Tutton salt Rb2Ni(SeO4)2·6H2O: calculated and measured properties

Volume: calculated: r²SCAN+U 11.47 Å³/atom | lab: 11.56 Å³/atom (293 K, diffraction)